First-principles data

iron oxide Fe₄O₅ (#63)
functional: r²SCAN
cell parameter a: 2.838 Å
b: 9.853 Å
c lattice constant: 12.561 Å
experiment: a = 2.896, b = 9.822, c = 12.581 Å (diffraction, on the paper's own axes)

InNbO4 (P2/c)
functional: MS2
cell parameter a: 4.859 Å
b: 5.802 Å
c lattice constant: 5.143 Å
β angle: 90.94 degrees
experiment: a = 4.836, b = 5.771, c = 5.144 Å (powder X-ray diffraction, on the paper's own axes)

NaSi3BO8 (P-1)
functional: LDA
average volume per atom: 11.0 Å³ per atom
experiment: volume 11.33 Å³/atom (diffraction)

rubidium zirconium fluoride Rb₂ZrF₆ (#164)
functional: revPBE
remark: without LO-TO splitting
highest phonon wavenumber at q = 0 (without LO–TO splitting): 539 1/cm